Al2B in R-3m by PBEsol => average volume per atom 12.7 Å³/atom
MgInZr8Cu2 in I4/mmm by r²SCAN => average volume per atom 21.0 Å³/atom
CsSbCl6 in R-3, -2.4% biaxial strain in the (0001) plane by mBEEF => average volume per atom 30.9 Å³/atom
RuAl2 in P4/mmm by r²SCAN => average volume per atom 16.7 Å³/atom
SrCaLa4In2N2 in I4/mmm by PET-MAD-S 1.6 (machine-learned potential) => average volume per atom 26.5 Å³/atom
IrPdCuGa in F-43m, -1% biaxial strain in the (001) plane by HSE06 => average volume per atom 13.4 Å³/atom
InGaSe2 in P3m1, at 1.5 GPa by HSE06+D3 => average volume per atom 25.9 Å³/atom
YGaAl2 in P4/mmm by PBEsol => average volume per atom 18.7 Å³/atom
Mo3WN2 in Pmm2 by HSE06 => average volume per atom 11.8 Å³/atom
NaAgCdGeSe4 in I-4 by vdW-DF3-opt1 => average volume per atom 26.8 Å³/atom
MoWSe6 in C2/m by GAM => average volume per atom 23.5 Å³/atom
HfTa4 in C2/m by MACE-MPA-0 (machine-learned potential) => average volume per atom 19.0 Å³/atom
Ti4VMo3C4 in R3m by HSE06 => average volume per atom 12.3 Å³/atom
LiBaBi in P4/nmm by HSE06 => average volume per atom 32.5 Å³/atom
MgHg3S2Te2 in Amm2 by r²SCAN => average volume per atom 29.9 Å³/atom
Mn3Co4Ge in I4/mmm, +1.6% biaxial strain in the (100) plane by PBEsol => average volume per atom 11.4 Å³/atom
NaLiCdI4 in P2/m by PBEsol => average volume per atom 32.8 Å³/atom
WMoPt2Al4 in Pmmm by HSE06 => average volume per atom 14.8 Å³/atom
ScInN in R-3m by r²SCAN => average volume per atom 19.6 Å³/atom
CdZn3Hg2S5Se in Cm, +3.6% biaxial strain in the (001) plane by r²SCAN => average volume per atom 23.9 Å³/atom
TiGeO4 in I-4m2 by rigid-ion Morse (force field) => average volume per atom 10.8 Å³/atom
Ti3Pt3Sn2Si in P3m1 by SCAN+rVV10 => average volume per atom 18.3 Å³/atom
BaSrCaS3 in C2/m by r²SCAN => average volume per atom 27.9 Å³/atom
wurtzite ZnS by CHGNet 0.3.0+D3(BJ) (machine-learned potential) => average volume per atom 19.5 Å³/atom; vs experiment: volume = 19.81 Å³/atom (diffraction)
Sc2As in P-62m by BEEF-vdW => average volume per atom 20.1 Å³/atom
L12 Pt3Al, -2.25% uniaxial strain along [111] by MACE-MPA-0 (machine-learned potential) => average volume per atom 15.0 Å³/atom
AlBN2 in Pm, -0.75% biaxial strain in the (100) plane by rev-vdW-DF2 => average volume per atom 9.5 Å³/atom
SiSe2 in Ibam, at 6 GPa by r2SCAN+rVV10 => average volume per atom 22.5 Å³/atom; vs experiment: SiSe2 (Ibam) at ambient pressure: volume = 28.28 Å³/atom (diffraction)
WMoCSi in Pmm2 by PBEsol => average volume per atom 12.7 Å³/atom
BaZn2GaSn in I4mm by optPBE-vdW => average volume per atom 24.9 Å³/atom
Sr2PbSnO6 in P21/c, at 8 GPa by r2SCAN+rVV10 => average volume per atom 13.2 Å³/atom
Rb2K2BeAsP in R3m by r²SCAN => average volume per atom 35.5 Å³/atom